{"compound": "F6 Sc1 W1", "space_group": "Fm-3m", "method": "PBEsol", "volume [Å³ per atom]": 16.5}
{"compound": "Cu2ZnZrSe3Te", "space_group": "Cm", "method": "SevenNet-l3i5 (machine-learned potential)", "volume [Å³ per atom]": 23.6}
{"compound": "Co3 Ni1", "space_group": "P4/mmm", "method": "MACE-MPA-0 (machine-learned potential)", "volume [Å³ per atom]": 11.1}
{"compound": "ordered Sn1.5Si1.5C4", "space_group": "R3m", "system": "pressure: 1.5 GPa", "method": "PBEsol", "volume [Å³ per atom]": 12.0}
{"compound": "W1 Zn2 Zr5", "space_group": "I4/mmm", "system": "(110) biaxial strain, ε = -1%", "method": "PBEsol", "volume [Å³ per atom]": 18.7}
{"compound": "Pt3 V1", "space_group": "Pm-3m", "measured": "volume = 14.49 Å³/atom (diffraction)", "method": "r²SCAN+rVV10", "volume [Å³ per atom]": 14.7}
{"compound": "Pt3 Ta2", "space_group": "P3m1", "system": "pressure: 12 GPa", "method": "PBEsol", "volume [Å³ per atom]": 15.3}
{"compound": "Ge3 La3 Ru2", "space_group": "C2/m", "system": "(010) biaxial strain, ε = +1%", "method": "r²SCAN+D3(BJ)", "volume [Å³ per atom]": 23.5}
{"compound": "Cu2 Sc1 Te4 Y1", "space_group": "P2/m", "method": "AM05", "volume [Å³ per atom]": 26.2}
{"compound": "Au1 Li4", "space_group": "I4/m", "method": "r2SCAN", "volume [Å³ per atom]": 16.0}
{"compound": "Cd2 In1 La1 Si1", "space_group": "I4mm", "method": "PBEsol", "volume [Å³ per atom]": 23.0}
{"compound": "Ag2 Ca1 Se4", "space_group": "I4_1/a", "system": "pressure: 2 GPa", "method": "r2SCAN", "volume [Å³ per atom]": 23.5}